Compound  Space group  Case  Method  Remark  Result  measured
Au4Ca4As3P  Fmm2, No. 42  -  HISS  -  mean density of states in a window of roughly ±0.4 eV centred on EF 0.151 states/eV per atom; CaAuAs–CaAuP mixing energy (P-6m2 endmembers as reference) -0.154 meV atom⁻¹  -
Na3PS3  R3m, No. 160  -  PBEsol  -  average volume per atom 21.4 A^3/atom  -
Mg2PH  R-3m, No. 166  -  PBEsol  -  wavenumber of the lowest-lying optical phonon at the Brillouin zone centre (negative if imaginary) 220.9 cm⁻¹; average high-frequency dielectric constant 5.414; n∞ (orientational average) 2.327; linear birefringence (e-ray index minus o-ray index) -0.366  -
Hg5S2SeTe2  I-4m2, No. 119  -  r²SCAN  -  mass per unit volume 7.673 g/cc; average nearest-neighbor distance 2.675 Å; lattice parameter a 4.439 Å; c-axis length 30.79 Å; mean bond length between the Hg site and its 4 nearest neighbours 2.704 Å  -
VTaHfSi6  P2, No. 3  -  PBEsol  -  mean density of states in a window of roughly ±0.2 eV centred on EF 0.266 states/eV per atom; G_Hill 136.4 GPa; VRH Young's modulus 324.4 GPa; polycrystalline Poisson's ratio ν (Hill average) 0.189; vL (polycrystal) 6.875 km s⁻¹; isotropic aggregate VS 4.256 km s⁻¹  -
MoNbSi2  P3m1, No. 156  at the lattice parameters of NbMoAs2  LDA  -  mean density of states in a window of roughly ±0.2 eV centred on EF 0.685 states/eV per atom  -
AuCa2Si  Fm-3m, No. 225  -  RPA@r2SCAN  -  E_f -0.49 eV per atom  -
Al4N3P  P-43m, No. 215  under 12 GPa pressure  PET-OMat-S (machine-learned potential)  -  average volume per atom 12.0 A^3/atom  -
SnSi3  P3m1  -  PET-MAD-S 1.6 (machine-learned potential)  -  orientation-averaged phonon thermal conductivity at 300 K 49.15 W m-1 K-1; lattice contribution to the thermal conductivity normal to the c axis at 300 K 57.35 W m-1 K-1; c-axis lattice thermal conductivity at 300 K 32.74 W m-1 K-1; κl,avg (300 K, no isotope scattering) 56.05 W m-1 K-1  -
HfSSe  P3m1, No. 156  -  rVV10  -  mean density of states in a window of roughly ±0.4 eV centred on EF 0.265 states/eV per atom  -
AlV7  Cmmm, No. 65  -  PBEsol  doubtful  λep 0.957; 300 K electron mean free path 1.400 nm  -
Co6TiZr2Ge3  Immm, No. 71  -  PBEsol  -  average volume per atom 13.0 A^3/atom  -
wurtzite CdO  P63mc  started as wurtzite  SevenNet-0 (machine-learned potential)  -  E_f -1.03 eV per atom  CdO (fcc, Fm-3m): formation enthalpy -258.2 kJ/mol (298 K)
Rb2AuCl  P4/mmm  -  r²SCAN  doubtful  conduction-band effective mass 0.42 m_e  -
LuYGe2O7  C2, No. 5  -  HSE06+BSE  -  refractive index at λ = 589 nm from the Bethe–Salpeter equation 1.916  -
CoFe7  Im-3m, No. 229  -  r²SCAN  -  mean density of states in a window of roughly ±0.2 eV centred on EF 0.660 states/eV per atom; spin polarization near the Fermi level -59.92 %; maximum spin magnetic moment on a single atom 2.787 μ_B  -
AlGa3Sb3As  Pm, No. 6  -  PET-OMat-S (machine-learned potential)  -  B0 47 GPa  -
15R-ZnS  -  -  r²SCAN  doubtful: a label or description may not fit the structure that was computed  orientation-averaged phonon thermal conductivity at 300 K 33.23 W m-1 K-1; lattice contribution to the thermal conductivity normal to the c axis at 300 K 33.87 W m-1 K-1; c-axis lattice thermal conductivity at 300 K 31.95 W m-1 K-1; κl,avg (300 K, no isotope scattering) 36.71 W m-1 K-1  ZnS (F-43m): thermal conductivity 27 W/(m K) (300 K); ZnS (cubic, F-43m): thermal conductivity 27 W/(m K) (single crystal, undoped); ZnS (wurtzite, P63mc): thermal conductivity 27 W/(m K) (in the basal plane)
D03 GaFe3  Fm-3m, No. 225  under 2 GPa pressure  HSE06  -  average volume per atom 12.7 A^3/atom  GaFe3 (Pm-3m) at ambient pressure: volume 12.45 Å³/atom (diffraction)
B1 NbC  -  +1.5% [111] uniaxial strain  HSE06  -  wavenumber of the lowest-lying optical phonon at the Brillouin zone centre (negative if imaginary) 535.4 cm⁻¹  -
IrNi2GaB  P4/mmm  -  PET-OMat-S (machine-learned potential)  -  B0 194 GPa  -
AgLa2  I4/mmm, No. 139  -  BLYP  doubtful  mean density of states in a window of roughly ±0.2 eV centred on EF 1.582 states/eV per atom  -
WTa4  R-3m, No. 166  -3% [11-20] uniaxial strain  PBEsol  -  mean density of states in a window of roughly ±0.2 eV centred on EF 1.048 states/eV per atom; uniaxial normal stress (compression negative) -5.882 GPa  -
PdFe3O  Pm-3m, No. 221  -  r²SCAN  -  E_f -0.31 eV per atom  -
B5P2As2Sb  R3m  -  TASK  -  calculated electronic band gap 0.58 eV  -
Ag2SrSe2  P-3m1, No. 164  -  r²SCAN  -  E_f -1.03 eV per atom  -
Al2Ga2BP5  R3m, No. 160  -  PET-OMat-S+D3(BJ) (machine-learned potential)  -  B0 95 GPa  -
CoRuBaAs2  I-4m2, No. 119  -  HSE06  -  B0 87 GPa  -
BeMg3SeTeS2  Cm  +1.6% uniaxial strain along [010]  PET-OMat-S+D3(BJ) (machine-learned potential)  -  average volume per atom 23.2 A^3/atom  -
HgAg2SiSe3Te  Cm, No. 8  (001) biaxial strain, ε = -0.75%  PET-OMat-S (machine-learned potential)  -  wavenumber of the lowest-lying optical phonon at the Brillouin zone centre (negative if imaginary) 23.65 cm⁻¹  -
B19 PdTi  Pmma, No. 51  +2.25% [001]/[100] shear strain  HSE06  without LO-TO splitting  ω_max(Γ) 247 cm⁻¹  -
Ba2Br5  Ibam  -  PBEsol  -  average volume per atom 31.3 A^3/atom  -